HISS predicts that SrCaYO₃ in C2/m, no. 12 has a calculated energy gap of 0.00 eV.
r²SCAN gives Hf(Sc) (6-fold site) in Sc₂Ir in Fd3̄m, no. 227 (1 in 16) a DOS within ~0.4 eV of EF of 0.757 states/eV per atom.
HSE06 predicts that the (010) surface of KLiBr₂ in Cmcm, no. 63 (14.5 Å film) has a calculated lowest direct bandgap of 5.246 eV.
r²SCAN gives Sb(Ni) in A15 V₃Ni (1 in 8) a substitution energy E_sub of 0.46 eV.
HSE06 gives the (112̄0) surface of Ta₂W₃ in R3̄m, no. 166 (9.0 Å film) a work function of 4.83 eV.
HSE06 predicts that Pb(Ba) in rhombohedral barium cyanamide (1 in 12) has a calculated width of the largest electronic gap close to EF of 3.321 eV and a calculated E_LUMO − E_HOMO of 3.321 eV.
GGA-PBEsol predicts that the (112̄0) surface of Pb₂CdSTe₂ in P3̄m1, no. 164 (4.3 Å film) has an IP of 4.99 eV.
HSE06 gives B substituting for N (site 2 of 3) in Ti3VCN3 in R3m (1 in 12) (remark: doubtful: it includes the strain energy of another functional's geometry) a substitution energy E_sub of 1.63 eV.
r²SCAN predicts that ZrTaTiWC₄ in Cm, no. 8 has a density of 10.34 g/cm³, an average nearest-neighbor distance of 2.183 Å, a lattice parameter a of 10.46 Å, a lattice parameter b of 3.152 Å, a length of lattice vector c of 5.463 Å and a lattice parameter β (conventional cell) of 100.1 °.
HSE06 predicts that the (100) surface of CoPdNi2 in I-4m2 (7.1 Å film) (remark: doubtful: the cells may be in different spin or electronic states, so their differences needn't come from the stated change) has a net spin moment of 1.08 μB/atom.
HSE06 gives the (11-20) surface of TaCrB4 in P6/mmm (4.6 Å film) (remark: doubtful: the result may owe much to the strain of another method's geometry) a maximum atom-resolved spin moment of 2.034 μB.
r²SCAN predicts that ErNi3Si2 in P6/mmm has a DOS within ~0.4 eV of EF of 0.962 states/eV per atom, a spin polarization near EF of -44.06 % and a maximum atom-resolved spin moment of 2.663 μB.
GGA-PBEsol gives the (010) surface of In₄Sn₅ in C2/m, no. 12 (4.8 Å film) a DOS within ~0.2 eV of EF of 0.411 states/eV per atom.
r²SCAN gives the (010) surface of Ti₂WCo₃Ge₃ in Amm2, no. 38 (10.5 Å film) a net spin moment of 0.33 μB/atom.
MS-PBEl gives the (100) surface of NbCoP in Pnma, no. 62 (12.1 Å film) (remark: doubtful: it includes the strain energy of another functional's geometry) a surface formation energy of 2.77 J m-2.
vdW-DF-cx gives BeCd₄Te₅ in I4̄, no. 82 a calculated width of the largest electronic gap close to EF of 0.996 eV and a calculated E_LUMO − E_HOMO of 0.996 eV.
r²SCAN predicts that LaAu2In in P63/mmc has a DOS within ~0.2 eV of EF of 0.594 states/eV per atom.
GGA-PBEsol predicts that S substituting for As in chalcopyrite CdGeAs2 in I-42d (1 in 16) has a substitution energy E_sub of -0.06 eV.
MACE-MPA-0 (machine-learned potential) gives Ga₂Al₃BSb₅As in Cm, no. 8 a longitudinal acoustic velocity (polycrystalline average) of 4.309 km/s, a vt (polycrystal) of 2.287 km/s and a Debye temperature ΘD from the average sound velocity of 254.6 K.
HSE06 predicts that ZrTiAs₂Te₂ in Imm2, no. 44 (remark: doubtful: it includes the strain energy of another functional's geometry) has a formation energy from the elements of -0.91 eV/atom.
PBEsol+DMFT gives Fe₃GaSi₂ in P6/mmm, no. 191 a largest persistent d-electron local moment in the paramagnet of 0.959 μB, a maximum equal-time d-shell moment of 1.874 μB and a m*/m_band of 2.548.
LDA predicts that Bi(Ga) in α-gallium nitride (1 in 18) has a calculated width of the largest electronic gap close to EF of 0.914 eV and a calculated E_LUMO − E_HOMO of 0.914 eV. In experiments on undoped GaN (wurtzite, P63mc), the band gap is 3.4 eV (optical).
rVV10 predicts that Sn2BiSb3Te8 in Cm has a calculated E_LUMO − E_HOMO of 0.165 eV.
PET-OMat-S (machine-learned potential) predicts that ScZnIn₂ in Cmcm, no. 63 has a bulk modulus B of 58 GPa.